Simulation summary

Q: What does DFT (r2SCAN) give for rhombohedral Bi (under uniaxial strain of +0.75% in the [112̄0] direction) (remark: doubtful: the k-mesh, or the interpolation on it, may be too coarse)?
A: The density of states within about 0.2 eV of the Fermi energy is 0.071 states/eV per atom.

Q: What does PET-OMat-S (machine-learned potential) give for GaAl3P2Sb2 in Cm (+2% biaxial strain in the (001) plane)?
A: The elastic strain energy is 6.712 meV atom⁻¹ and the ⟨σ∥⟩ (tension positive) is 2.082 GPa.

Q: What does HSE06+D3(BJ) give for CH₇N₇O₄ in Pc ((001)-plane biaxial strain: +2.4%) (remark: doubtful)?
A: The hole effective mass (harmonic mean over directions) is 5.105 m_e.

Q: What does SevenNet-l3i5 (machine-learned potential) give for Al2GeO in I-42d?
A: The Hill-averaged shear modulus GH is 43.71 GPa, the E_Hill is 122.7 GPa, the second-order elastic constant C11 is 275.2 GPa, the second-order elastic constant C12 is 215.7 GPa, the second-order elastic constant C13 is 166.9 GPa and the second-order elastic constant C33 is 272.9 GPa.

Q: What does SevenNet-l3i5 (machine-learned potential) give for Al1 C2 Nb1 W2 in P6₃/mmc (remark: without LO-TO splitting)?
A: The top zone-centre optical mode is 567 cm^-1.

Task: estimate the N12 result for Fe4CoAl5 in P4/mmm.
Answer: density of states within about 0.2 eV of the Fermi energy 0.970 states/eV per atom, electron spin polarization in an energy window around EF -62.81 % and highest spin magnetic moment among all atomic sites 0.614 Bohr magnetons

Q: What does evGW0@r2SCAN give for Hf2 O8 Ti1 Zr1 in C2/m?
A: The theoretical min. direct gap is 4.700 eV.

Task: estimate the DFT (r2SCAN) result for Y2Hf2Ir3 in R-3m.
Answer: density of states within about 0.2 eV of the Fermi energy 0.305 states/eV per atom

Task: estimate the hybrid DFT (HSE06) result for N1 Sc1 in P4₂/mnm.
Answer: theoretical min. direct gap 3.425 eV and hole effective mass (harmonic mean over directions) 1.861 m_e
In experiments on N1 Sc1 (rock-salt, Fm-3m), the smallest direct gap is 2.1 eV.

Task: estimate the hybrid DFT (HSE06) result for SrNiBr6 in R-3.
Answer: E_form -0.98 eV/atom

Q: What does PET-OMat-S (machine-learned potential) give for Au5 Mn3 in P4/mmm?
A: The bulk elastic modulus is 116 GPa.

Task: estimate the DFT (PBEsol) result for AgGaS2 in P3m1.
Answer: mean atomic volume 18.4 Å3/atom
As measured, AgGaS2 (I-42d) has a volume of 21.30 Å³/atom (diffraction).

Task: estimate the GFN1-xTB (tight binding) result for Al3 As3 Ga1 P1 in P3m1.
Answer: mean atomic volume 22.0 Å3/atom

Task: estimate the GLLB-SC result for Br3 F1 in Cmc2₁ (pressure: 6 GPa).
Answer: hole effective mass (harmonic mean over directions) 1.482 m_e

Task: estimate the SevenNet-0 (machine-learned potential) result for Ba1 Pt3 Si1 in P4/nmm.
Answer: Hill-averaged shear modulus GH 27.03 GPa, E_Hill 74.44 GPa, second-order elastic constant C11 106.7 GPa, second-order elastic constant C12 83.21 GPa, second-order elastic constant C13 102.6 GPa and second-order elastic constant C33 178.2 GPa

Task: estimate the hybrid DFT (HSE06) result for Br4 Cd1 Na2 in Cmmm (under uniaxial strain of -0.75% in the [001] direction).
Answer: theoretical band gap 4.38 eV

Task: estimate the DFT (r2SCAN) result for Al3 Cu1 Ru2 in P4/mmm.
Answer: E_form -0.64 eV/atom

Q: What does DFT (r2SCAN) give for Pb3CdSe2Te2 in R-3m (-0.75% biaxial strain in the (11-20) plane)?
A: The c-axis length is 42.87 angstrom, the ρ is 7.923 g cm⁻³, the average nearest-neighbor distance is 3.054 angstrom, the distance from lead to the closest atom in its first coordination shell is 3.088 angstrom, the first-shell Pb bond distance (max.) is 3.226 angstrom and the εzz (z normal to the (112̄0) plane) is 0.876 %.

Q: What does DFT (PBEsol) give for F6 Sc1 Tl1 in R3̄?
A: The ρ is 4.611 g cm⁻³, the average nearest-neighbor distance is 2.030 angstrom, the cell length a is 5.594 angstrom, the c-axis length is 14.48 angstrom and the mean bond length between the Sc site and its 6 nearest neighbours is 2.011 angstrom.

Task: estimate the DFT (PBEsol) result for C1 Se2 Ti6 in C2/m.
Answer: mean atomic volume 14.4 Å3/atom

Task: estimate the HSE06+D3(BJ) result for As2Sb2Se3Te3 in P2/m (remark: doubtful: it includes the strain energy of another functional's geometry).
Answer: E_form -0.08 eV/atom

Q: What does DFT (r2SCAN) give for C5 Mo1 Si4 in R3m ((0001)-plane biaxial strain: +0.5%)?
A: The cell length a is 3.107 angstrom, the c-axis length is 39.25 angstrom, the ρ is 4.075 g cm⁻³, the average nearest-neighbor distance is 1.906 angstrom, the distance from silicon to the closest atom in its first coordination shell is 1.891 angstrom and the first-shell Si bond distance (max.) is 1.913 angstrom.

Task: estimate the DFT (LDA) result for CdI2-type HfTe₂ ((0001)-plane biaxial strain: -2.4%).
Answer: mean atomic volume 26.4 Å3/atom

Task: estimate the PET-OMat-S (machine-learned potential) result for Hg5 Pb3 S7 Se1 in P3m1.
Answer: E_form -0.22 eV/atom

Task: estimate the GAM result for K1 Se4 Ta1 Tl2 in I4̄2m.
Answer: lowest zone-center optical phonon frequency (negative if imaginary) 21.09 cm^-1

Task: estimate the SevenNet-l3i5 (machine-learned potential) result for Cl5 Rb2 Ti1 in P4/mmm.
Answer: Hill-averaged shear modulus GH 4.40 GPa, E_Hill 11.62 GPa, second-order elastic constant C11 18.31 GPa, second-order elastic constant C12 1.77 GPa, second-order elastic constant C13 5.99 GPa and second-order elastic constant C33 44.00 GPa

Task: estimate the hybrid DFT (HSE06) result for Ag1 Ga1 Y1 in C2/m.
Answer: bulk elastic modulus 79 GPa

Task: estimate the vdW-DF2 result for Ca1 Fe4 Ge4 La1 in P4/mmm.
Answer: net spin moment 0.91 μB per atom

Task: estimate the DFT (PBEsol) result for C1 Ga2 Ti6 in P4/mmm.
Answer: lowest zone-center optical phonon frequency (negative if imaginary) 139.3 cm^-1

Q: What does DFT (r2SCAN) give for Cd1 Se5 Sn4 in I4/m (pressure: 1.5 GPa)?
A: The cell length a is 9.340 angstrom, the c-axis length is 5.938 angstrom, the ρ is 6.297 g cm⁻³, the average nearest-neighbor distance is 2.873 angstrom, the distance from cadmium to the closest atom in its first coordination shell is 2.839 angstrom and the first-shell Cd bond distance (max.) is 2.969 angstrom.

Q: What does DFT (r2SCAN) give for Ag3 C4 Cu1 N4 S4 in P1 (remark: doubtful: it includes the strain energy of another functional's geometry)?
A: The E_form is 0.16 eV/atom.

Q: What does DFT (r2SCAN) give for La1 Mn1 O6 Sb1 in P312 (pressure: 6 GPa)?
A: The theoretical band gap is 2.64 eV.